We ran HSE12s on a film, in (10-10) orientation, of CuNi2Co2 (about 8 Å thick (on the ordered crystal's own axes), with Ir for the outermost Ni) and found that its net spin moment is 1.16 μ_B/atom.
We ran HSE06 on v_Zn^{0} (next to 4 S) in ordered Hg0.2Zn0.8S0.6Te0.4 [Cm, no. 8] (30-atom cell) and found that its calculated largest eigenvalue gap in the neighborhood of the Fermi level is 1.813 eV and its calculated energy gap between occupied and unoccupied states is 0.000 eV.
When a (100) slab of MoTa [C2/m, no. 12] (7.9 Å film) is calculated with LDA (remark: doubtful), the average DOS within approximately ±0.2 eV of the Fermi level is 0.758 states/eV per atom.
We ran PET-OMat-S (machine-learned potential) on SnIn3Ag4Au2 [Amm2, no. 38] and found that its volume is 21.0 A^3/atom.
We ran r2SCAN on Pd_Cu (site 3 of 3) in Cu9Hf2Sc [C2/m, no. 12] (1 in 27) and found that its energy of substitution is -0.73 eV.
When a (110) slab of PdRuLa2 [Fm-3m, no. 225] (7.5 Å film) is calculated with r2SCAN+SOC, the calculated electronic band gap is 0.00 eV.
We ran PET-OMAD-S (machine-learned potential) on RhNbZr2 [P4/mmm, no. 123] (remark: doubtful: the cell is unstable against strain in DFT) and found that its elastic tensor component C44 is 45.69 GPa, its ν_VRH is 0.370, its polycrystalline longitudinal elastic wave velocity vl is 4.680 km s⁻¹, its transverse sound velocity vt of the polycrystalline aggregate is 2.126 km s⁻¹ and its Debye temperature from elastic constants is 270.8 K.
We ran r2SCAN on the (11-20) surface of Nb4ZnSnC2 [P-6m2] (6.3 Å film) and found that its vacuum work function is 3.73 eV.
We ran PBEsol+SOC on Ni2NdSb2 [P4/nmm, no. 129] and found that its net spin moment is 0.67 μ_B/atom.
When Pb2CdBa3Sr2Te8 [C2/m, no. 12] is calculated with PBEsol, the electron effective mass m* is 0.16 m_0.
We ran PBEsol+U on Ga_V in calcium metavanadate (CaV2O6) [C2/m, no. 12] (1 in 6) and found that its total magnetic moment per cell is 2 μB and its maximum site-projected spin moment is 1.134 μB.
When GaAlRu8TaZr5 [P2/m, no. 10] is calculated with r2SCAN, the ΔEf is -0.72 eV atom⁻¹.
We ran PBEsol+DMFT on Ba3FeSn2O9 [P-3m1] and found that its largest screened d-shell local moment in the paramagnetic phase is 3.901 μB and its maximum short-time (τ = 0) d-shell moment is 4.043 μB.
When a (010) slab of Sc5Sb4Se [Immm, no. 71] (8.6 Å film) is calculated with HSE06 (remark: doubtful: it includes the strain energy of another functional's geometry), the E_surf is 0.56 J m-2.
We ran PET-OMAD-S (machine-learned potential) on In2Pd2Sc [P-3m1, no. 164] and found that its ΔEf is -0.69 eV atom⁻¹.
When Si_Zn in chalcopyrite zinc tin arsenide [I-42d, no. 122] (1 in 10) is calculated with HSE06 (remark: doubtful: it includes the strain energy of another functional's geometry), the energy of substitution is 2.58 eV.
When the (110) surface of Sc2IrCo [Fm-3m] (11.1 Å film) is calculated with optB88-vdW, the average DOS within approximately ±0.2 eV of the Fermi level is 0.813 states/eV per atom, the electron spin polarization in an energy window around EF is -17.44 % and the maximum site-projected spin moment is 0.545 μB.
When Mo_Nb in Nb3S4 [P6_3/m, no. 176] (1 in 12) is calculated with HSE06, the average DOS within approximately ±0.4 eV of the Fermi level is 0.250 states/eV per atom.
When H_i^{0} in ordered Hf0.25Zr0.25Ti0.5N [R-3m, no. 166] (32-atom cell) is calculated with PBEsol, the average DOS within approximately ±0.4 eV of the Fermi level is 0.371 states/eV per atom.
When H_i^{0} in ordered BaPt3Sn0.5Ge0.5 [C2/m, no. 12] (30-atom cell) is calculated with mBEEF, the average DOS within approximately ±0.4 eV of the Fermi level is 0.330 states/eV per atom.
When ordered YHf0.5Zr0.5N2 [P2/m, no. 10] is calculated with r2SCAN+SOC, the average DOS within approximately ±0.4 eV of the Fermi level is 0.223 states/eV per atom.
When a neutral In vacancy in Mg6RhIn2 [P31m] (54-atom cell) is calculated with PBEsol, the average DOS within approximately ±0.4 eV of the Fermi level is 0.381 states/eV per atom.
When the (11-20) surface of MgScPd4Sn2 [R-3m] (11.4 Å film) is calculated with PBEsol, the average DOS within approximately ±0.2 eV of the Fermi level is 0.473 states/eV per atom.
We ran SCAN+rVV10 on NbTaW7 [Fmm2] (remark: doubtful: it includes the strain energy of another functional's geometry) and found that its energy of mixing ΔE_mix (reference states: NbW8 and NbTa8, both in space group I4/mmm) is -34.78 meV per atom.
We ran HSE06 on Se_F (next to 1 Hf and 1 Li) in HfCaLi2F8 [I-4, no. 82] (1 in 32) and found that its calculated largest eigenvalue gap in the neighborhood of the Fermi level is 3.250 eV, its calculated energy gap between occupied and unoccupied states is 2.156 eV, its total magnetic moment per cell is 1 μB and its maximum site-projected spin moment is 0.547 μB.
We ran PET-MAD-S 1.6 (machine-learned potential) on In_Ga in Ga4GeSb2Te [I-42m, no. 121] (1 in 16) and found that its energy of substitution is 0.13 eV.
We ran rigid-ion Morse (force field) on orthorhombic calcium stannate and found that its volume is 12.3 A^3/atom. In the lab, it shows a volume of 12.42 Å³/atom (diffraction).
We ran PET-OMAD-S (machine-learned potential) on BiAu4Pd4 [I4/mmm, no. 139] and found that its ΔEf is -0.13 eV atom⁻¹.
When a (100) slab of ordered In0.8Ga0.2As0.8Sb0.2 [I-4m2, no. 119] (6.5 Å film) is calculated with PBEsol (remark: doubtful), the vacuum work function is 4.60 eV.
We ran r2SCAN on a (110) slab of ZnIr3Ru2 [P4/mmm, no. 123] (7.6 Å film) and found that its average DOS within approximately ±0.2 eV of the Fermi level is 1.081 states/eV per atom.
We ran r2SCAN on a (100) slab of SnNi6Te2 [I4mm, no. 107] (5.6 Å film) and found that its average DOS within approximately ±0.2 eV of the Fermi level is 0.811 states/eV per atom.
When v_Sb^{0} (site 1 of 2) in Pd4Zr3Sb4 [I-42m, no. 121] (33-atom cell) is calculated with r2SCAN, the average displacement of first-nearest-neighbor atoms away from the defect site is -0.041 Å and the maximum host-atom displacement is 0.103 Å.